DFT results

NaUO3 (Pm-3m)
functional: LDA+U
polycrystalline shear modulus in the Voigt-Reuss-Hill approximation: 60.14 GPa
Hill-averaged Young's modulus: 159.0 GPa
elastic tensor component C11: 313.2 GPa
elastic tensor component C12: 66.53 GPa
elastic tensor component C44: 35.51 GPa
largest single-site spin moment (m_max): 1.061 μB
expt.: NaUO3 (Pnma): ordered moment 0.2 μB (for U, roughly, at a low temperature, by neutron diffraction, on a powder)

Ti3TaZn2C2 (P3m1, No. 156)
functional: PET-MAD-S 1.6 (machine-learned potential)
polycrystalline shear modulus in the Voigt-Reuss-Hill approximation: 81.46 GPa
Hill-averaged Young's modulus: 205.5 GPa
elastic tensor component C11: 277.5 GPa
elastic tensor component C12: 81.06 GPa
elastic tensor component C13: 89.18 GPa
elastic tensor component C33: 223.5 GPa

HfTi2N3 (P21/m)
functional: MACE-MPA-0 (machine-learned potential)
polycrystalline shear modulus in the Voigt-Reuss-Hill approximation: 141.2 GPa
Hill-averaged Young's modulus: 357.3 GPa
Poisson's ratio (Voigt–Reuss–Hill average): 0.265
longitudinal acoustic velocity (polycrystalline average): 7.229 km s⁻¹
transverse sound velocity vt of the polycrystalline aggregate: 4.085 km s⁻¹
Debye temperature from elastic constants: 620.8 K

GaS2 (P-1, No. 2)
functional: r2SCAN+D3(BJ)
polycrystalline shear modulus in the Voigt-Reuss-Hill approximation: 15.62 GPa
Hill-averaged Young's modulus: 39.01 GPa
Poisson's ratio (Voigt–Reuss–Hill average): 0.249

ScYAsSb (R3m, No. 160)
functional: MACE-MPA-0 (machine-learned potential)
polycrystalline shear modulus in the Voigt-Reuss-Hill approximation: 42.49 GPa
Hill-averaged Young's modulus: 105.9 GPa
elastic tensor component C11: 121.3 GPa
elastic tensor component C12: 36.57 GPa
elastic tensor component C13: 49.56 GPa
elastic tensor component C33: 113.0 GPa

AuCu2GeTe4 (Aem2, No. 39)
functional: SevenNet-0 (machine-learned potential)
polycrystalline shear modulus in the Voigt-Reuss-Hill approximation: 6.58 GPa
Hill-averaged Young's modulus: 18.94 GPa
highest Γ-point phonon frequency of the simulation cell: 183.8 cm^-1
energy relative to the ordered I-42m structure: 6.353 meV per atom
Poisson's ratio (Voigt–Reuss–Hill average): 0.439
longitudinal acoustic velocity (polycrystalline average): 3.009 km s⁻¹

Ti2VAu (Ama2, No. 40)
functional: PET-OMat-S (machine-learned potential)
polycrystalline shear modulus in the Voigt-Reuss-Hill approximation: 68.82 GPa
Hill-averaged Young's modulus: 177.8 GPa
relative energy E_rel (reference: P42/mmc structure): -7.52 meV per atom
Poisson's ratio (Voigt–Reuss–Hill average): 0.292
longitudinal acoustic velocity (polycrystalline average): 5.111 km s⁻¹
transverse sound velocity vt of the polycrystalline aggregate: 2.771 km s⁻¹

IrCo4 (C2/m, No. 12)
functional: PET-OMat-S (machine-learned potential)
polycrystalline shear modulus in the Voigt-Reuss-Hill approximation: 99.56 GPa
Hill-averaged Young's modulus: 249.8 GPa
Poisson's ratio (Voigt–Reuss–Hill average): 0.255
longitudinal acoustic velocity (polycrystalline average): 4.996 km s⁻¹
transverse sound velocity vt of the polycrystalline aggregate: 2.865 km s⁻¹
Debye temperature from elastic constants: 417.2 K

Zr4PbCdC2 (P-6m2, No. 187)
functional: PET-MAD-S 1.6 (machine-learned potential)
polycrystalline shear modulus in the Voigt-Reuss-Hill approximation: 53.57 GPa
Hill-averaged Young's modulus: 136.2 GPa
elastic tensor component C11: 202.3 GPa
elastic tensor component C12: 51.42 GPa
elastic tensor component C13: 54.30 GPa
elastic tensor component C33: 171.1 GPa

UCo5Si3 (P4/mmm, No. 123)
functional: PET-OMat-S (machine-learned potential)
polycrystalline shear modulus in the Voigt-Reuss-Hill approximation: 82.33 GPa
Hill-averaged Young's modulus: 211.2 GPa
elastic tensor component C11: 268.0 GPa
elastic tensor component C12: 61.73 GPa
elastic tensor component C13: 138.2 GPa
elastic tensor component C33: 259.9 GPa

ZrSn3Se8 (P-3m1, No. 164)
functional: DFT-LDA
polycrystalline shear modulus in the Voigt-Reuss-Hill approximation: 18.47 GPa
Hill-averaged Young's modulus: 48.36 GPa
elastic tensor component C11: 96.36 GPa
elastic tensor component C12: 36.14 GPa
elastic tensor component C13: 26.20 GPa
elastic tensor component C33: 43.63 GPa

MgCdBe2Te4 (P3m1, No. 156)
functional: SevenNet-l3i5+D3(BJ) (machine-learned potential)
polycrystalline shear modulus in the Voigt-Reuss-Hill approximation: 14.69 GPa
Hill-averaged Young's modulus: 39.24 GPa
elastic tensor component C11: 57.18 GPa
elastic tensor component C12: 30.11 GPa
elastic tensor component C13: 24.18 GPa
elastic tensor component C33: 90.16 GPa